First-principles data

With rVV10, we obtain for C14H4Se12 (P-1, #2) (same cell size and shape as C14H4S12) a harmonic average of the effective mass of holes over crystal directions of 1.094 m_e.
Calculations on CAsF5N2OTe2 (P21/c, #14) with r2SCAN+rVV10 (remark: doubtful) yield a harmonic average of the effective mass of holes over crystal directions of 3.166 m_e.
With PBEsol, we obtain for Ca2AsI (P3m1, #156) (remark: doubtful) a harmonic average of the effective mass of holes over crystal directions of 0.999 m_e.
Calculations on CsMg3ZnBiAs2 (Pmm2) with r2SCAN yield a harmonic average of the effective mass of holes over crystal directions of 0.315 m_e.
Calculations on CaPbY4O8 (F-43m, #216) with MS1 yield a harmonic average of the effective mass of holes over crystal directions of 1.954 m_e.
Calculations on Pb4HfZr3S12 (Pm, #6) with r2SCAN yield a harmonic average of the effective mass of holes over crystal directions of 0.791 m_e.
With AK13, we obtain for GaS (Cmcm, #63) a harmonic average of the effective mass of holes over crystal directions of 0.706 m_e.
Calculations on SiO2 (Cc) (+4.5% shear strain between [010] and [001]) with HLE17 (remark: doubtful) yield a harmonic average of the effective mass of holes over crystal directions of 2.422 m_e.
With LDA, we obtain for Cl (Pbca, #61) a harmonic average of the effective mass of holes over crystal directions of 1.383 m_e.
With HSE06+D3(BJ), we obtain for LiH4PCO3 (P21/c, #14) (uniaxially strained by +1.2% along [010]) (remark: doubtful: the cell may not be fully relaxed) a harmonic average of the effective mass of holes over crystal directions of 3.688 m_e, an energy relative to the unstrained structure of 0.191 meV atom⁻¹ and a stress along the uniaxial loading direction (positive for tension) of 0.394 GPa.
With OFR2, we obtain for Rb2SrF2I2 (I4/mmm) a harmonic average of the effective mass of holes over crystal directions of 1.112 m_e.
Calculations on ErOH (F-43m, #216) with PBEsol+U+SOC yield a harmonic average of the effective mass of holes over crystal directions of 1.563 m_e, a maximum local spin moment of 2.836 Bohr magnetons and a maximum on-site orbital magnetic moment (absolute value) of 3.571 Bohr magnetons.
With r2SCAN, we obtain for Sr2Ti3O8 (C2/m) a harmonic average of the effective mass of holes over crystal directions of 2.143 m_e and a median photon energy of the optical transitions of 7.239 eV.
Calculations on chalcopyrite CuGaTe2 (I-42d, #122) (uniaxially strained by +1.5% along [100]) with PBEsol yield a harmonic average of the effective mass of holes over crystal directions of 0.091 m_e, an energy relative to the unstrained structure of 0.863 meV atom⁻¹ and a stress along the uniaxial loading direction (positive for tension) of 0.725 GPa. Measurements on CuGaTe2 (I-42d) find a hole mass of 0.65 m_e (powder, doped, 300 K, density-of-states mass from measured Seebeck and Hall data).
With PBEsol, we obtain for Ga4Al3InAs6Sb2 (Cm, #8) (uniaxially strained by +1.2% along [100]) (remark: doubtful: the gap is so narrow that the bands may be inverted) a harmonic average of the effective mass of holes over crystal directions of 0.274 m_e.
Calculations on Na2SiSe3 (Cmc21, #36) (+1% (001) biaxial strain) with r2SCAN yield a harmonic average of the effective mass of holes over crystal directions of 1.055 m_e, an energy relative to the unstrained structure of 1.051 meV atom⁻¹ and an average of the two in-plane principal stresses (tension taken as positive) of 0.604 GPa.
Calculations on CdMnS2 (Cm) (-1% biaxial strain in the (100) plane) with PBEsol (remark: doubtful) yield a harmonic average of the effective mass of holes over crystal directions of 0.844 m_e.
Calculations on orthorhombic KCNS (uniaxially strained by +2% along [100]) with PBEsol (remark: doubtful) yield a harmonic average of the effective mass of holes over crystal directions of 1.493 m_e.
Calculations on Sr6SbP5 (P31m, #157) (same cell size and shape as Ca6SbP5) with PBEsol (remark: doubtful: the gap is so narrow that the bands may be inverted) yield a harmonic average of the effective mass of holes over crystal directions of 0.475 m_e.
With r2SCAN, we obtain for InAl2BN4 (Cm, #8) a harmonic average of the effective mass of holes over crystal directions of 0.803 m_e.
With PBEsol, we obtain for Pb2MgS3 (Amm2, #38) a harmonic average of the effective mass of holes over crystal directions of 0.209 m_e.
With BEEF-vdW, we obtain for argyrodite Li6PO5Cl (remark: doubtful) a harmonic average of the effective mass of holes over crystal directions of 3.613 m_e.
With rev-vdW-DF2, we obtain for Nb3TeBr7 (P3m1, #156) (same cell size and shape as Nb3TeI7) (remark: doubtful) a harmonic average of the effective mass of holes over crystal directions of 3.475 m_e.
With rVV10, we obtain for fcc Ar (pressure: 4 GPa) (remark: doubtful) a harmonic average of the effective mass of holes over crystal directions of 1.488 m_e.